PdNiGe2(010) slab [P21/m], 5.3 Å thin film
functional: DFT-PBE
workfunction: 4.43 eV

MnWSi2 [Amm2], (010) surface, 6.0 Å film
functional: DFT-PBEsol
remark: doubtful
workfunction: 4.64 eV

MoOs(11-20) slab [P-6m2], 8.3 Å thin film
functional: DFT-PBEsol
workfunction: 4.40 eV

Cu2Sb, (100) film, about 8 Å thick, with Ag for the outermost Cu
functional: DFT (LDA)
workfunction: 4.80 eV

HfMnGe(10-10) slab [P-62m], 17.0 Å thin film
functional: DFT-r2SCAN
remark: doubtful
workfunction: 3.65 eV

calcium diantimonide (CaSb2), (010)-oriented film, about 9 Å thick, with barium in place of the outermost calcium
functional: DFT-r2SCAN
workfunction: 2.85 eV

Al2CS(11-20) slab [R3m], 5.2 Å thin film
functional: DFT (LDA)
workfunction: 4.42 eV

LiAu3, (111)-oriented film, about 9 Å thick, with palladium in place of the outermost gold
functional: DFT (LDA)
workfunction: 4.94 eV

RhPb2(101) slab [I4/mcm], 11.2 Å thin film
functional: DFT-PBE
workfunction: 3.98 eV

BaCu [P63/mmc], (10-10) surface, 7.7 Å film
functional: DFT-r2SCAN
workfunction: 2.68 eV
measured: BaCu (P63/mmc): work function 2.5 eV

WSiGe(010) slab [Pmmn], 8.1 Å thin film
functional: DFT-PBEsol
workfunction: 4.53 eV

Pd2PtCo3O6, (100)-oriented film, ca. 13 Å thick, in the ordered crystal's own setting
functional: PBE+U
workfunction: 5.37 eV

Pd2InSb [Pmn21], (100) surface, 7.9 Å film
functional: DFT-PBEsol
workfunction: 4.53 eV

LaY [P-6m2], (11-20) surface, 5.3 Å film
functional: vdW-DF-C09
workfunction: 2.24 eV

GeBi2Te4 [R3m], free-standing 2D crystal, 2 layers thick
functional: rVV10
remark: doubtful
workfunction: 5.46 eV

Ag, (0001) film, about 7 Å thick, with Au for the outermost Ag
functional: PBE+D4
workfunction: 4.92 eV